Calculated properties

MgSiO3 ilmenite, -3% isotropic strain within the (0001) plane / PBE / theoretical VBM–CBM gap 6.29 eV; vs measured: unstrained MgSiO3 (enstatite, Pbca): band gap = 8.8 eV (300 K, normal-incidence specular reflectance)
ZnCdGa4Se8 (C2) / PBEsol / theoretical VBM–CBM gap 1.02 eV
NaBr (Fm-3m), on the lattice of AgBr / PBEsol / theoretical VBM–CBM gap 4.49 eV; vs measured: unstrained NaBr (rock-salt, Fm-3m): band gap = 7.5 eV (approximate)
PtNi3SiGe3 (Pm) / vdW-DF-cx / theoretical VBM–CBM gap 0.00 eV
TaSi2C3 (Imm2), +3% isotropic strain within the (001) plane / rev-vdW-DF2 / theoretical VBM–CBM gap 0.00 eV
InGaPSb (Cm), uniaxial [001] strain of -2.4%, laterally clamped / LDA / theoretical VBM–CBM gap 0.00 eV
TiWO5 (I4mm) / HSEsol / theoretical VBM–CBM gap 1.96 eV
MoSSe (Cm), -3.6% biaxial (100) strain at constant perpendicular cell length / GFN1-xTB (tight binding) / theoretical VBM–CBM gap 1.06 eV; vs measured: MoSSe (Janus 1H monolayer, P3m1): optical gap = 1.75 eV (monolayer, 77 K, photoluminescence)
Li4Y3GaSe8 (R3m) / HSE06@PBE / theoretical VBM–CBM gap 1.46 eV
WSTe (R3m) / PBEsol / theoretical VBM–CBM gap 0.49 eV
NaAgB2C2 (P-3m1) / rev-vdW-DF2 / theoretical VBM–CBM gap 0.00 eV
wurtzite SiGe (P63mc) / HSE06@PBE / theoretical VBM–CBM gap 0.97 eV; vs measured: Si0.5Ge0.5 (alloy, amorphous): optical gap = 1.43 eV (film, hydrogenated a-Si,Ge:H, about 50 at.% Ge, magnetron sputtered, Tauc plot)
LaPbAlNbO6 (F-43m) / vdW-DF-cx / theoretical VBM–CBM gap 0.00 eV
HfSiO4 (I41/a), at the lattice parameters of HfGeO4 / HSE06@PBE / theoretical VBM–CBM gap 6.62 eV; vs measured: unstrained HfSiO4 (amorphous): band gap = 6.0 eV
PdAuSn8 (C222) / LDA (VWN) / theoretical VBM–CBM gap 0.00 eV
ordered Hf0.8Zr0.2C (R-3m), +2% isotropic strain within the (0001) plane / PBE / theoretical VBM–CBM gap 0.00 eV
AgInBr2I2 (P2/m) / PBE+D3(BJ) / theoretical VBM–CBM gap 0.79 eV
ZrTaNb2N4 (R-3m), under an applied pressure of 8 GPa / PBE+rVV10L / theoretical VBM–CBM gap 0.00 eV
KCs3BrICl2 (P4/mmm), under +4.5% shear between [001] and [100] / PBEsol / theoretical VBM–CBM gap 4.08 eV
ordered Mg0.5Hg0.5Te (Imma) / r2SCAN / theoretical VBM–CBM gap 0.00 eV
ordered Al0.5Ga0.5N (P3m1), -1% strain applied along the [1-100] axis / PBE0@PBE / theoretical VBM–CBM gap 4.62 eV
Ba3SnTi2O9 (P4/mmm), under an applied pressure of 15 GPa / HSE06 / theoretical VBM–CBM gap 3.39 eV
ordered Mg0.25Zn0.75O (P3m1), +1.6% biaxial (0001) strain at constant perpendicular cell length / WC / theoretical VBM–CBM gap 1.07 eV; vs measured: Mg0.25Zn0.75O (alloy, P63mc): band gap = 3.83 eV (film, optical absorption)
Mg2ZnO3 (P-3m1), +1% strain applied along the [0001] axis / PBEsol / theoretical VBM–CBM gap 2.77 eV